Calculated properties

compound & space group & system & method & cell volume per atom [Å³/atom] & observed \\
\hline
Ca4As3 & I-43d, #220 & spin polarization neglected & GGA-PBE & 25.7 & Ca4As3 (Pbam): volume = 25.64 Å³/atom (150 K, diffraction) \\